Calculated properties

GGA-PBE predicts that SnO₂ (space group P3₂21, No. 154) has an elastic modulus C33 of 43.13 GPa, an elastic modulus C44 of 7.91 GPa, a polycrystalline Poisson's ratio ν (Hill average) of 0.312, a longitudinal wave velocity of the polycrystalline aggregate of 2.332 km s⁻¹, a shear sound speed (polycrystalline) of 1.219 km s⁻¹ and a Debye temperature (elastic) of 153.6 K. Experiment gives SnO2 (P42/mnm) a Poisson's ratio of 0.29 (298 K), a transverse speed of sound of 3.809 km/s (single crystal, Voigt-Reuss-Hill average of ultrasonic elastic constants) and a Debye temperature of 570 K. Experiment gives SnO2 (cassiterite, P42/mnm) a longitudinal speed of sound of 6.95 km/s (mean value for mineral).
GGA-PBEsol predicts that SiGe (space group R3̄m, No. 166) (with the lattice vectors of SiSn) has an elastic modulus C33 of 64.47 GPa, an elastic modulus C44 of 35.40 GPa, a polycrystalline Poisson's ratio ν (Hill average) of -0.051, a longitudinal wave velocity of the polycrystalline aggregate of 4.802 km s⁻¹, a shear sound speed (polycrystalline) of 3.478 km s⁻¹ and a Debye temperature (elastic) of 374.3 K.
revPBE predicts that ScGaO3 (space group R32) has an elastic modulus C33 of 256.2 GPa, an elastic modulus C44 of 67.77 GPa, a polycrystalline Poisson's ratio ν (Hill average) of 0.308, a longitudinal wave velocity of the polycrystalline aggregate of 7.519 km s⁻¹, a shear sound speed (polycrystalline) of 3.958 km s⁻¹ and a Debye temperature (elastic) of 587.1 K.
GGA-PBE predicts that NaNbS₂ (space group P6₃/mmc, No. 194) (with the lattice vectors of NaNbSe₂) has an elastic modulus C33 of 73.79 GPa and an elastic modulus C44 of 16.92 GPa.
r²SCAN gives rutile GeO2 (space group P42/mnm) (on the lattice of VO2) an elastic modulus C33 of 589.6 GPa, an elastic modulus C44 of 136.4 GPa, a polycrystalline Poisson's ratio ν (Hill average) of 0.209, a longitudinal wave velocity of the polycrystalline aggregate of 7.761 km s⁻¹, a shear sound speed (polycrystalline) of 4.706 km s⁻¹ and a Debye temperature (elastic) of 725.4 K. In experiments on unstrained GeO2 (P42/mnm), the C44 is 161.5 GPa (single crystal, ultrasonics). In experiments on unstrained GeO2 (rutile structure, P42/mnm), the C33 is 599.4 GPa (298 K). In experiments on unstrained GeO2 (rutile, P42/mnm), the longitudinal speed of sound is 8.56 km/s (298 K) and the transverse speed of sound is 4.85 km/s (polycrystal). In experiments on unstrained GeO2 (tetragonal, P42/mnm), the Poisson's ratio is 0.26 (isotropic average) and the Debye temperature is 870 K.
r²SCAN predicts that rutile WO₂ has an elastic modulus C33 of 553.7 GPa, an elastic modulus C44 of 160.7 GPa and a polycrystalline Poisson's ratio ν (Hill average) of 0.280.
GGA-PBEsol gives MgNi₄S₆ (space group R3̄, No. 148) an elastic modulus C33 of 184.7 GPa, an elastic modulus C44 of 38.37 GPa, a polycrystalline Poisson's ratio ν (Hill average) of 0.362, a longitudinal wave velocity of the polycrystalline aggregate of 6.030 km s⁻¹, a shear sound speed (polycrystalline) of 2.800 km s⁻¹ and a Debye temperature (elastic) of 386.9 K.
LDA gives Al₃GaH₁₂ (space group R3̄m, No. 166) an elastic modulus C33 of 88.19 GPa, an elastic modulus C44 of 29.74 GPa, a polycrystalline Poisson's ratio ν (Hill average) of 0.143, a longitudinal wave velocity of the polycrystalline aggregate of 7.215 km s⁻¹, a shear sound speed (polycrystalline) of 4.655 km s⁻¹ and a Debye temperature (elastic) of 679.3 K.
GGA-PBE predicts that AlIn₂GaO₆ (space group R3, No. 146) has an elastic modulus C33 of 261.7 GPa, an elastic modulus C44 of 67.10 GPa, a polycrystalline Poisson's ratio ν (Hill average) of 0.313, a longitudinal wave velocity of the polycrystalline aggregate of 6.696 km s⁻¹, a shear sound speed (polycrystalline) of 3.494 km s⁻¹ and a Debye temperature (elastic) of 519.6 K.
rev-vdW-DF2 predicts that HfSnTe₄ (space group P3̄m1, No. 164) has an elastic modulus C33 of 27.70 GPa, an elastic modulus C44 of 6.74 GPa and a polycrystalline Poisson's ratio ν (Hill average) of 0.290.
GGA-PBEsol predicts that GaN has an elastic modulus C33 of 381.2 GPa, an elastic modulus C44 of 91.09 GPa, a polycrystalline Poisson's ratio ν (Hill average) of 0.262, an empirical-model Hv of 16.12 GPa, a longitudinal wave velocity of the polycrystalline aggregate of 7.357 km s⁻¹ and a shear sound speed (polycrystalline) of 4.180 km s⁻¹. In the lab, it shows a C33 of 398 GPa (single crystal, 300 K), a C44 of 105 GPa (single crystal, 300 K), a Poisson's ratio of 0.183 (298 K), a microindentation hardness of 10.2 GPa (wurtzite), a longitudinal speed of sound of 8 km/s (wurtzite) and a transverse speed of sound of 4.44 km/s (from the single-crystal elastic constants).
PBE+D3(BJ) predicts that NaBiSe₂ (space group R3̄m, No. 166) has an elastic modulus C33 of 53.26 GPa, an elastic modulus C44 of 27.39 GPa, a polycrystalline Poisson's ratio ν (Hill average) of 0.248, a longitudinal wave velocity of the polycrystalline aggregate of 3.415 km s⁻¹, a shear sound speed (polycrystalline) of 1.976 km s⁻¹ and a Debye temperature (elastic) of 220.2 K.